Computed values

rhombohedral NaLiTiTeO<sub>6</sub> (space group R3, rhombohedral) was studied in AM05+U (remark: doubtful: it includes the strain energy of another functional's geometry), where its energy of mixing from Na2TiTeO6 and Li2TiTeO6 in the R3 structure equals 5.160 meV/atom.
Within DFT-r2SCAN, hexagonal MoPt<sub>3</sub> (space group P6<sub>3</sub>/mmc, hexagonal) is found to have a density of states within about 0.2 eV of the Fermi level of 0.670 states/eV per atom.
Within CHGNet 0.3.0+D3(BJ) (machine-learned potential), β-As<sub>2</sub>Te<sub>3</sub> is found to have a lowest optical phonon at the zone centre (negative if imaginary) of 31.64 cm⁻¹.
tetragonal Sr<sub>2</sub>GaO<sub>4</sub> (space group I4/mmm, tetragonal) was studied in SevenNet-0 (machine-learned potential), where its formation energy equals -2.26 eV per atom.
Within DFT-HSE06, orthorhombic Ag<sub>3</sub>Sn ([010] axis strained uniaxially by +0.75%) is found to have a density of states within about 0.2 eV of the Fermi level of 0.210 states/eV per atom, an energy relative to the unstrained cell of 0.271 meV/atom and a uniaxial stress, positive in tension of 0.597 GPa.
CsGaPH (space group P3m1) was studied in RPA@r²SCAN, where its formation energy equals -0.45 eV per atom.
Within LAK, orthorhombic Ba<sub>2</sub>Ca<sub>2</sub>ZnCdS<sub>6</sub> (space group Amm2, orthorhombic) (remark: doubtful: it includes the strain energy of another functional's geometry) is found to have a formation energy of -1.91 eV per atom.
calcite (CaCO<sub>3</sub>) (under biaxial strain of +2.25% in the (10-10) plane) was studied in DFT-PBEsol, where its energy relative to the unstrained cell equals 3.779 meV/atom and its mean in-plane stress, positive in tension equals 2.454 GPa.
Li2TlBiI4Br2 (space group P1) was studied in DFT-PBEsol (remark: doubtful), where its electron effective mass equals 0.53 electron masses.
Within r²SCAN+D3(BJ), NbSe2Br2 (space group C2/m) (on the lattice of NbSe2I2) (remark: without LO-TO splitting) is found to have a highest zone-center phonon of 342 cm⁻¹.
Within DFT-PBEsol, monoclinic LiCuGa<sub>2</sub>Se<sub>2</sub>S<sub>2</sub> (space group C2, monoclinic) is found to have a calculated band gap of 1.29 eV.
Within DFT (LDA), tetragonal InGa (space group P4/mmm, tetragonal) is found to have a density of states within about 0.2 eV of the Fermi level of 0.391 states/eV per atom.
VNbGe4 (space group C2/m) was studied in DFT-r2SCAN, where its density of states within about 0.2 eV of the Fermi level equals 0.359 states/eV per atom.
Within HISS+SOC, orthorhombic NiAuIn (space group Imma, orthorhombic) ([010] axis strained uniaxially by +1%) is found to have a calculated band gap of 0.00 eV.
cubic Pt<sub>2</sub>CuGa (space group Fm-3m, cubic) was studied in PET-MAD-S 1.6 (machine-learned potential), where its volume equals 13.9 Å³ per atom.
Within HSE03+SOC, cubic TiTaCr<sub>4</sub> (space group F-43m, cubic) (under biaxial strain of +1% in the (110) plane) is found to have a density of states within about 0.2 eV of the Fermi level of 0.448 states/eV per atom, an energy relative to the unstrained cell of 2.804 meV/atom and a mean in-plane stress, positive in tension of 3.417 GPa.
tetragonal H (space group I4/mmm, tetragonal) (3 GPa) was studied in MS0, where its calculated band gap equals 8.52 eV. Measurements on H2 (solid, P63/mmc) at ambient pressure find an optical gap of 11.1 eV (solid hydrogen, absorption edge, approximate).
monoclinic SrRu<sub>2</sub>S<sub>4</sub>O<sub>2</sub> (space group C2, monoclinic) ((001)-plane biaxial strain: +2%, cell clamped out of plane) was studied in DFT-r2SCAN (remark: without LO-TO splitting), where its highest zone-center phonon equals 519 cm⁻¹.
Within r²SCAN+rVV10, ZrSi2 (space group Cmcm) (-3% biaxial strain in the (001) plane) is found to have a density of states within about 0.2 eV of the Fermi level of 0.180 states/eV per atom, an energy relative to the unstrained cell of 25.88 meV/atom and a mean in-plane stress, positive in tension of -8.666 GPa.
Within SevenNet-l3i5 (machine-learned potential), Hf2Rh (space group P-3m1) is found to have a bulk modulus of 106 GPa.
orthorhombic Ti<sub>5</sub>Ga (space group Cmmm, orthorhombic) ([001] axis strained uniaxially by +2%) was studied in DFT-HSE06, where its calculated band gap equals 0.00 eV.
Within vdW-DF-cx, orthorhombic SiTe<sub>2</sub> (space group Ibam, orthorhombic) ((001)-plane biaxial strain: +1.5%, cell clamped out of plane) is found to have a lowest optical phonon at the zone centre (negative if imaginary) of 48.92 cm⁻¹.
wurtzite CdSe (space group P6<sub>3</sub>mc, hexagonal) (under biaxial strain of +1% in the (10-10) plane) was studied in DFT (LDA), where its energy relative to the unstrained cell equals 1.294 meV/atom and its mean in-plane stress, positive in tension equals 0.754 GPa.
trigonal MgCdSSe (space group P3m1, trigonal) was studied in PET-MAD-S 1.6+D3(BJ) (machine-learned potential), where its volume equals 25.4 Å³ per atom.
Within DFT (LDA), body-centered cubic Nb (under biaxial strain of +1% in the (001) plane) is found to have a volume of 17.5 Å³ per atom. When unstrained Nb (Im-3m) is measured, the volume is 18.07 Å³/atom (diffraction).
Within HISS, trigonal VTiSiC<sub>3</sub> (space group P3m1, trigonal) is found to have a lowest optical phonon at the zone centre (negative if imaginary) of 118.7 cm⁻¹.
tetragonal Na<sub>2</sub>GeMoN<sub>4</sub> (space group I-4, tetragonal) ([001] axis strained uniaxially by +0.8%) was studied in DFT-r2SCAN, where its energy relative to the unstrained cell equals 0.158 meV/atom and its uniaxial stress, positive in tension equals 0.450 GPa.
hexagonal MoPd<sub>3</sub> (space group P6<sub>3</sub>/mmc, hexagonal) was studied in DFT-HSE06, where its volume equals 14.7 Å³ per atom.
Within vdW-DF3-opt1, Ba2MgCdAu4Zn4 (space group C2/m) is found to have a density of states within about 0.4 eV of the Fermi level of 0.448 states/eV per atom.
orthorhombic Rb<sub>2</sub>TeS<sub>2</sub> (space group Cmc2<sub>1</sub>, orthorhombic) was studied in DFT-PBEsol, where its bulk modulus equals 19 GPa.
trigonal Pt<sub>2</sub>Zn<sub>2</sub>Sn (space group P-3m1, trigonal) was studied in r²SCAN+SOC, where its formation energy equals -0.38 eV per atom.
GaAl7N8 (space group Cmmm) (-2% biaxial strain in the (001) plane) was studied in DFT-PBEsol, where its energy relative to the unstrained cell equals 14.77 meV/atom and its mean in-plane stress, positive in tension equals -14.31 GPa.